NbCs3O8 (I-42m, No. 121), neutral Cs vacancy (12-fold site), 48-atom cell
functional: DFT (r2SCAN)
average outward displacement of the defect's nearest neighbors: 0.081 Å
maximum host-atom displacement Δr_max: 0.220 Å

SnSSe (P3m1), Bi substituting for Sn (next to 6 S), 1 in 8
functional: PET-OMat-S (machine-learned potential)
remark: doubtful: it includes the strain energy of another functional's geometry
substitutional energy: 0.90 eV

ZnBaBO3F (P-6, No. 174), neutral F vacancy, 28-atom cell
functional: HSE06@PBE
calculated maximum gap around the Fermi energy: 2.729 eV
calculated occupied-unoccupied gap: 1.161 eV
cell spin magnetic moment: 1 μB
maximum atom-resolved spin moment: 0.102 μB
observed: undoped ZnBaBO3F (P-6): optical gap = 5.56 eV (UV cut-off)

(100) tantalum diarsenide surface (C2/m, No. 12), 4.1 Å film
functional: DFT (r2SCAN)
avg. NN distance rNN: 2.595 Å
distance between the top and bottom atomic planes of the slab: 3.328 Å
minimum nearest-neighbour distance: 2.538 Å

Al2Ba3Si2 (Immm, No. 71), neutral Si vacancy, 35-atom cell, from the pure elements
functional: DFT (PBEsol)
defect formation enthalpy ΔHf: 2.01 eV

SnSi6C (P1, No. 1), Al substitutional on Sn, 1 in 4
functional: MACE-MPA-0 (machine-learned potential)
remark: doubtful
substitutional energy: -0.20 eV

MoWSe2Te2 (Pm, No. 6), nanosheet, 2 layers
functional: DFT-LDA
remark: doubtful
ionization potential (IP): 5.11 eV

Ta3NbO10 (Pm), neutral O vacancy (site 3 of 10), 28-atom cell
functional: DFT (PBE)
maximum host-atom displacement Δr_max: 0.185 Å

ilmenite-type ZnGeO3 (R-3)
functional: rigid-ion Morse (force field)
volume: 9.7 Å^3/atom

(110) cubic boron phosphide surface, 9.6 Å film
functional: SCAN
conduction band minimum below the vacuum level: 5.08 eV

(010) AlIn3Pt2 surface (Cmmm, No. 65), 18.8 Å film
functional: DFT-LDA
work function φ: 4.54 eV

(001) carbon surface (Ia-3, No. 206), 6.7 Å film, hydrogen-capped
functional: DFT-LDA
ionization potential (IP): 3.85 eV

NiAsSe (P213, No. 198)
functional: DFT (PBE)
average DOS within approximately ±0.4 eV of the Fermi level: 0.494 states/eV per atom

(100) InSc2YN4 surface (I-4m2, No. 119), 6.9 Å film
functional: DFT (PBE)
ionization potential (IP): 3.44 eV

HfVTe4 (P2/m), sheet, 2 layers
functional: rev-vdW-DF2
avg. NN distance rNN: 2.769 Å
thickness between the outermost atoms: 10.22 Å
average layer spacing d_avg: 6.626 Å

AlIn5N6 (P3m1, No. 156), neutral Al on the In site (site 5 of 5), 36-atom cell, from the pure elements
functional: DFT (PBE)
remark: doubtful: it includes the strain energy of another functional's geometry
defect formation enthalpy ΔHf: -3.03 eV

Ni2SrAs2 (I4/mmm, No. 139)
functional: DFT (PBE)
volume: 18.4 Å^3/atom

HgCdMg2Te4 (Pm, No. 6), neutral Mg vacancy (site 1 of 2), 32-atom cell
functional: DFT (r2SCAN)
remark: doubtful: the moment doesn't fit the electron count, so bands are partly filled on this k-mesh
cell spin magnetic moment: 1.233 μB
maximum atom-resolved spin moment: 0.106 μB

indium sulfide (P61, No. 169), Al substitutional on In (5-fold site), 1 in 12
functional: DFT-LDA
calculated maximum gap around the Fermi energy: 1.562 eV
calculated occupied-unoccupied gap: 1.562 eV
observed: undoped In2S3 (β, I41/amd): band gap = 2.0 eV

GaIn5As5Sb (P3m1, No. 156), neutral Ga vacancy, 48-atom cell, from the pure elements
functional: PBE+D3(BJ)
remark: doubtful: it includes the strain energy of another functional's geometry
defect formation enthalpy ΔHf: 2.82 eV

SnGe15 (Cm, No. 8)
functional: DFT (PBE)
average DOS within approximately ±0.4 eV of the Fermi level: 0.079 states/eV per atom

LaRu3SiGe (P63/mmc)
functional: DFT (r2SCAN)
remark: doubtful: it includes the strain energy of another functional's geometry
alloy formation enthalpy from the P6/mmm parent compounds LaRu3Ge2 and LaRu3Si2: 8.637 meV per atom

(001) Ni3Ru surface (Pmmn, No. 59), 8.6 Å film
functional: DFT (PBE)
work function φ: 4.90 eV

(110) ScNaCs2F6 surface (Fm-3m, No. 225), 6.1 Å film
functional: DFT-LDA
conduction band minimum below the vacuum level: 1.99 eV

Nb2LiNaBr12 (Pc, No. 7), nanosheet, 1 layer
functional: HSE06@PBE
conduction band minimum below the vacuum level: 4.58 eV

Cu2O (Pn-3m), (111) surface, 7.3 Å film
functional: DFT (PBEsol)
conduction band minimum below the vacuum level: 4.31 eV
observed: Cu2O (cuprite, Pn-3m): electron affinity = 3.1 eV (300 K, approximate value)

In4Sb3P (P-43m)
functional: MACE-MPA-0+D3(BJ) (machine-learned potential)
volume: 32.3 Å^3/atom

1T-titanium diselenide (P-3m1, No. 164), under -3.6% of biaxial strain in the (0001) plane
functional: DFT (PBEsol)
average DOS within approximately ±0.4 eV of the Fermi level: 0.360 states/eV per atom

Ga4In3Al5As12 (P1, No. 1)
functional: HSEsol
remark: doubtful: it includes the strain energy of another functional's geometry
alloy formation enthalpy from the Cm parent compounds In2GaAs3 and Al2GaAs3: 2.128 meV per atom

wurtzite indium nitride (P63mc, No. 186), Pb substitutional on In, 25% Pb
functional: DFT (r2SCAN)
remark: doubtful
cell spin magnetic moment: 0.094 μB
maximum atom-resolved spin moment: 0.043 μB

AuCoSi2 (Pmn21, No. 31)
functional: SevenNet-l3i5 (machine-learned potential)
lowest q = 0 optical phonon frequency ν_opt (minus sign if imaginary): 29.98 cm^-1

rutile-type osmium dioxide
functional: DFT (PBEsol)
volume: 10.6 Å^3/atom
observed: volume = 10.75 Å³/atom (diffraction)